Calculated properties

ordered Rb0.5Li0.5Sn [I41/acd] was studied in r²SCAN+rVV10, where its volume per atom equals 38.4 A^3/atom. CdMg$_{11}$Sb$_{6}$N$_{18}$ [P1] was studied in r²SCAN, where its volume per atom equals 13.7 A^3/atom. Within r²SCAN+rVV10, Na$_{6}$SeS$_{5}$ [P$\bar{6}$2m] is found to have a volume per atom of 21.9 A^3/atom. BeBH$_{4}$F [Cmc2$_{1}$] was studied in r²SCAN+rVV10, where its volume per atom equals 9.3 A^3/atom. WZr$_{2}$HfC$_{4}$ [P6$_{3}$mc] was studied in r²SCAN, where its volume per atom equals 12.1 A^3/atom. Within r²SCAN, NiNa$_{4}$Ge$_{4}$O$_{6}$ [F$\bar{4}$3m] is found to have a volume per atom of 15.7 A^3/atom. Within HSE06, Ag$_{3}$SbS$_{4}$ [Pmn2$_{1}$] is found to have a volume per atom of 24.6 A^3/atom. Al$_{10}$Ni$_{5}$Fe$_{4}$ [R$\bar{3}$m] was studied in r²SCAN, where its volume per atom equals 12.1 A^3/atom. Within r²SCAN, Rh$_{3}$Re$_{2}$W [P2/c] is found to have a volume per atom of 14.2 A^3/atom. Within r²SCAN, TcTa$_{11}$Ge$_{24}$ [C2] is found to have a volume per atom of 16.2 A^3/atom. AlMnLaSrO$_{6}$ [F$\bar{4}$3m] was studied in PBEsol, where its volume per atom equals 10.8 A^3/atom. CrKCs$_{2}$F$_{6}$ [Fm$\bar{3}$m] was studied in r²SCAN+U, where its volume per atom equals 18.2 A^3/atom. In experiments on it, the volume is 18.25 Å³/atom (diffraction).